Simulation summary

EAM (force field) run on FeCo₂Ni [Pmm2] finished: volume = 11.2 Å³ per atom
SevenNet-0 (machine-learned potential) run on ScN [Fm-3m], on the lattice of TiN finished: bulk modulus = 445 GPa [lab value: ScN (Fm-3m): bulk modulus = 221 GPa (powder, synchrotron XRD in a diamond anvil cell to 53.9 GPa)]
DFT-PBEsol run on GeSiO4 [Cmmm], +1% uniaxial strain along [001] (remark: without LO-TO splitting) finished: top zone-centre optical mode = 876 cm⁻¹
DFT-PBEsol run on NbWMo₂ [Fm3̄m] finished: volume = 15.8 Å³ per atom
DFT-PBEsol run on sodium orthoantimonate (Na₃SbO₄) [P4̄3n], biaxial ε∥ = +2%, (111) plane finished: calculated Eg^dir = 2.210 eV
DFT-PBEsol run on La₄Y₂O₉ [R3], biaxial ε∥ = -1%, (0001) plane (remark: without LO-TO splitting) finished: top zone-centre optical mode = 553 cm⁻¹
LAK run on ordered Pt₂Ge₀.₇₅Si₀.₂₅ [P6̄m2] (remark: doubtful: it includes the strain energy of another functional's geometry) finished: ΔHf = -0.26 eV atom⁻¹
DFT (r2SCAN) run on NiPdGe [P4/nmm] finished: mass per unit volume = 9.742 g/cm^3, mean nearest-neighbour (NN) spacing = 2.393 Å, unit-cell edge length a = 3.610 Å, c = 6.220 Å, avg. NN distance at the Ni site (12 neighbors) = 2.596 Å [lab value: density = 9.74 g/cm³ (PbFCl type, X-ray density, X-ray diffraction), a = 3.595, c = 6.272 Å (PbFCl type, X-ray diffraction)]
CHGNet 0.3.0 (machine-learned potential) run on Y3Ni13B2 [P6/mmm], +1.5% biaxial strain in the (0001) plane finished: elastic strain energy = 3.105 meV/atom, average of the two in-plane principal stresses (tension taken as positive) = 2.502 GPa
DFT (r2SCAN) run on CdHg₃S₃Te [Pmm2] finished: DOS within ~0.2 eV of EF = 0.336 states/eV per atom
DFT-PBE run on hexagonal Mg₂Ni [P6₂22] (remark: doubtful: it includes the strain energy of another functional's geometry) finished: ΔHf = -0.17 eV atom⁻¹ [lab value: formation enthalpy = -12.4 kcal/mol, or -0.179 eV/atom (hexagonal, 298 K)]
DFT-PBEsol run on AgIn [P6̄m2] (remark: without LO-TO splitting) finished: top zone-centre optical mode = 158 cm⁻¹